First-principles data

Compound & Symmetry & System & Method & Remark & Result & expt. \\
\hline
Ge2 Hf1 Pd2 Pt1 & P2/m & - & PET-OMAD-S (machine-learned potential) & - & E$_f$ -0.54 eV per atom & - \\
TaWS2Se2 & C2/m & - & MACE-MPA-0 (machine-learned potential) & doubtful: it includes the strain energy of another functional's geometry & E$_f$ -0.67 eV per atom & - \\
Mg1 Te1 & P6$_3$mc & uniaxial strain ∥ [11$\bar{2}$0]: +2% & PBEsol & - & avg. transverse strain ε$_T$ -0.728 % & - \\
Re1 S3 Se1 V1 & P3m1 & same cell size and shape as WReS$_3$Se & PBE+D3(BJ) & - & magnetic moment 0.18 μB per atom & - \\
Au5 Ni3 & P4mm & - & PBEsol & - & max. atomic spin moment m$_s$ 0.516 μ_B & - \\
Au3 Ga1 Sb1 Zn3 & R3m & - & MACE-MPA-0 (machine-learned potential) & - & stiffness matrix element C11 62.64 GPa; stiffness matrix element C12 102.9 GPa; stiffness matrix element C13 58.19 GPa; stiffness matrix element C33 77.81 GPa; stiffness matrix element C44 -2.52 GPa & - \\
Ge1 Ni3 Pt1 Si3 & Pm & +2% (010) biaxial strain & PBE & - & longest Pt bond length in the first coordination shell 2.911 Å; ε$_⊥$ (normal to the (010) plane) -2.636 % & - \\
H3AlO3 & P212121 & -1% biaxial strain in the (001) plane & MACE-MPA-0 (machine-learned potential) & - & mean atomic volume 6.8 Å³/atom & unstrained H3AlO3 (P21/c): volume = 7.54 Å³/atom (diffraction) \\
WMo3Se8 & P-6m2 & - & rev-vdW-DF2 & - & mean atomic volume 20.5 Å³/atom & - \\
ordered CdS$_{0.5}$Se$_{0.5}$ & P4/mmm & at a pressure of 2 GPa & PBE & doubtful & DOS near E$_F$ (about ±0.2 eV) 0.077 states/eV per atom & - \\
brookite TiO2 & Pbca & - & HSEsol & - & calculated smallest direct gap 3.836 eV & band gap = 3.0 eV (brookite) \\
K4TeO5 & P-1 & - & SevenNet-0 (machine-learned potential) & - & wavenumber of the lowest-lying optical phonon at the Brillouin zone centre (negative if imaginary) 23.17 cm^-1 & - \\